{"compound": "In4PAsSb2", "space_group": "R3m", "method": "GAM", "min. optical phonon freq. at Γ (imag. as negative) [cm^-1]": 32.53}
{"compound": "Nb9Fe2Ru", "space_group": "C2/m", "system": "(001)-plane biaxial strain: +2%, cell clamped out of plane", "method": "r2SCAN+SOC", "N(E) within ~0.4 eV of E_F [states/eV per atom]": 0.722, "energy difference ΔE with respect to the unstrained lattice [meV/atom]": 17.65, "mean in-plane stress σ_∥ (positive = tensile) [GPa]": 8.270}
{"compound": "RhPdZnAl", "space_group": "P4mm", "system": "pressure: 12 GPa", "method": "HSE06", "volume [Å³/atom]": 12.9}
{"compound": "Sc2GaP", "space_group": "Cmcm", "method": "r2SCAN", "formation energy per atom [eV atom⁻¹]": -1.20}
{"compound": "InGa2BSb4", "space_group": "Pm", "system": "(001) biaxial strain, ε = +1%", "method": "r2SCAN", "remark": "without LO-TO splitting", "ω_max(Γ) [cm^-1]": 484}
{"compound": "MoAgPt", "space_group": "I4mm", "method": "r2SCAN", "ρλ figure of merit for c-axis transport [10⁻¹⁶ Ω m²]": 14.65}
{"compound": "NaAgLiSb", "space_group": "P63mc", "system": "(0001) biaxial strain, ε = +1%", "method": "r2SCAN", "length of lattice vector a [Å]": 4.856, "c-axis lattice parameter [Å]": 8.768, "theoretical density [g/cc]": 4.815, "mean nearest-neighbour distance [Å]": 2.876, "smallest first-neighbour distance of sodium [Å]": 2.899, "distance from Na to its farthest first-shell neighbor [Å]": 3.710}
{"compound": "Pb4CdSnS6", "space_group": "P-3m1", "method": "PBEsol", "remark": "without LO-TO splitting", "ω_max(Γ) [cm^-1]": 240}
{"compound": "Zr2RuAl3", "space_group": "R-3m", "method": "PBEsol", "min. optical phonon freq. at Γ (imag. as negative) [cm^-1]": 104.4, "phonon-induced electrical resistivity parallel to the basal plane at room temperature [μΩ·cm]": 83.54, "c-axis electron-phonon resistivity at room temperature [μΩ·cm]": 36.69, "λ_e-ph": 0.681, "electronic mean free path at room temperature [nm]": 2.895}
{"compound": "Sr4N2HBr", "space_group": "R-3m", "method": "PBEsol", "volume [Å³/atom]": 21.4}
{"compound": "Hf2Si3C4Ge", "space_group": "R3m", "system": "pressure: 6 GPa", "method": "PBEsol", "volume [Å³/atom]": 13.6}
{"compound": "Nb2IrPt5", "space_group": "I4/mmm", "system": "uniaxial [100] strain of -2%", "method": "r2SCAN", "remark": "without LO-TO splitting", "ω_max(Γ) [cm^-1]": 184}
{"compound": "YAu5", "space_group": "P-62m", "method": "HISS", "remark": "doubtful: the average over energy may be far from the value at the Fermi level itself, and can even change the other way", "N(E) within ~0.2 eV of E_F [states/eV per atom]": 0.345}
{"compound": "MgCu2SnSe3Te", "space_group": "Cm", "method": "r2SCAN", "theoretical density [g/cc]": 5.182, "mean nearest-neighbour distance [Å]": 2.485, "length of lattice vector a [Å]": 8.369, "lattice parameter b [Å]": 8.342, "c-axis lattice parameter [Å]": 7.149, "conventional unit cell angle β [°]": 125.4}
{"compound": "CuAgZnSiS4", "space_group": "I-4", "method": "HSE06", "m_e* [mₑ]": 0.24}
{"compound": "Nb", "space_group": "Im-3m", "system": "uniaxial [001] strain of -0.75%", "experiment": "unstrained Nb (Im-3m): plasma energy 7.21 eV (from infrared Drude fit, optical), plasma energy 7.91 eV (from infrared Drude fit, optical), product of resistivity and mean free path 3.72 10⁻¹⁶ Ω m² (the material constant of Mayadas et al.)", "method": "BLYP", "N(E) within ~0.2 eV of E_F [states/eV per atom]": 1.687, "average electron speed at the Fermi level [10⁵ m/s]": 5.138, "isotropically averaged Drude plasma energy [eV]": 8.877, "free-carrier plasma energy in the ab plane [eV]": 8.850, "Drude plasma frequency for light polarized along c [eV]": 8.933, "direction-averaged ρλ [10⁻¹⁶ Ω m²]": 4.008}
{"compound": "B2PBi", "space_group": "R3m", "method": "HSE06", "computed bandgap energy [eV]": 0.46}
{"compound": "Cs2NaInI4", "space_group": "P2/m", "system": "+3% biaxial strain in the (001) plane", "method": "r2SCAN", "energy difference ΔE with respect to the unstrained lattice [meV/atom]": 3.422, "mean in-plane stress σ_∥ (positive = tensile) [GPa]": 0.373}
{"compound": "BaCd2O3", "space_group": "Immm", "method": "LDA", "B_0 [GPa]": 119}
{"compound": "marcasite-type RuSb2", "experiment": "volume 21.05 Å³/atom (diffraction)", "method": "PET-OMAD-S (machine-learned potential)", "volume [Å³/atom]": 21.0}
{"compound": "Cd2Zn3S3Se2", "space_group": "Imm2", "system": "(010) biaxial strain, ε = +3%", "method": "r2SCAN+D3(BJ)-ATM", "volume [Å³/atom]": 23.6}
{"compound": "Hf2FeCoAl8", "space_group": "I4/mmm", "method": "AM05", "formation energy per atom [eV atom⁻¹]": -0.33}
{"compound": "Sr2SiF8", "space_group": "C2/m", "method": "SevenNet-0 (machine-learned potential)", "formation energy per atom [eV atom⁻¹]": -3.57}
{"compound": "LaRu2In2B", "space_group": "P4/mmm", "method": "PET-OMat-S (machine-learned potential)", "min. optical phonon freq. at Γ (imag. as negative) [cm^-1]": 66.74}
{"compound": "MoNb6Pd", "space_group": "I4/mmm", "method": "r2SCAN", "volume [Å³/atom]": 17.3}
{"compound": "H2InCl5", "space_group": "P1", "method": "HSE06+D3(BJ)", "m_e* [mₑ]": 0.74}
{"compound": "TiIr", "space_group": "Cmcm", "method": "AM05", "formation energy per atom [eV atom⁻¹]": -0.84}
{"compound": "Be3ZnSe4", "space_group": "P-43m", "method": "PET-OMAD-S (machine-learned potential)", "mean κ_lat (T = 300 K) [W/(m K)]": 29.47, "average lattice thermal conductivity of the isotopically pure crystal at room temperature [W/(m K)]": 33.75}
{"compound": "Sr3Zn3BiAs2H3", "space_group": "R3", "system": "pressure: 7.5 GPa", "method": "rev-vdW-DF2", "computed bandgap energy [eV]": 1.01}
{"compound": "ZrCuAg2", "space_group": "I-4m2", "method": "EAM (force field)", "volume [Å³/atom]": 17.3}
{"compound": "PtSe2I6", "space_group": "P-1", "method": "rev-vdW-DF2", "formation energy per atom [eV atom⁻¹]": -0.32}
{"compound": "MgZnTe2", "space_group": "Pmn21", "method": "r2SCAN", "theoretical density [g/cc]": 4.597, "mean nearest-neighbour distance [Å]": 2.688, "length of lattice vector a [Å]": 4.426, "lattice parameter b [Å]": 7.755, "c-axis lattice parameter [Å]": 7.258, "mean Zn-site bond distance (CN = 4) [Å]": 2.672}